Crystal, Symmetry, Theory, Volume [A^3/atom], experiment
CsLiHg2Br6, R-3, r2SCAN+rVV10, 36, -
CrCo14Ni, P4/mmm, r2SCAN meta-GGA, 11, -
Ca2Lu2CSb2, No. 139, r2SCAN+rVV10, 25, -
ordered BaGa1.5Al2.5, No. 115, r2SCAN meta-GGA, 23, -
Y4CO2N, No. 139, r2SCAN meta-GGA, 15, -
IOF3, No. 19, r2SCAN+rVV10, 15, -
ordered Rb0.75K0.25Cl, No. 221, r2SCAN+rVV10, 34, -
Zr3As, No. 86, r2SCAN meta-GGA, 21, -
Sc4NiGe8, No. 25, r2SCAN meta-GGA, 18, -
Li2S2O6·2H2O, No. 62, r2SCAN+rVV10, 9, -
Ag2Au8In3, No. 12, r2SCAN meta-GGA, 19, -
Sm2Mn2Fe15, No. 166, r2SCAN meta-GGA, 14, -
CaLaY2Bi4, No. 10, r2SCAN+rVV10, 33, -
Y2MoCrC3, Cm, r2SCAN meta-GGA, 14, -
Sc2ZrInB, No. 123, r2SCAN meta-GGA, 20, -
CsKMg2As2, No. 99, r2SCAN+rVV10, 29, -
AuAs, P42/mmc, r2SCAN meta-GGA, 24, -
Sr2La2MgRuO8, P4/mmm, r2SCAN meta-GGA, 14, -
LaYAu4, C2/m, r2SCAN meta-GGA, 23, -
Hf3MnAl3Si2, No. 189, r2SCAN meta-GGA, 16, -
C8H14Cl2N10, No. 2, r2SCAN+rVV10, 9, "volume 9.63 Å³/atom (293 K, diffraction)"
CaMg6ZnO8, No. 123, r2SCAN meta-GGA, 10, -
Zr5RhZn4, No. 123, r2SCAN meta-GGA, 18, -
CoTa3(PO4)6, P1, r2SCAN+U, 14, -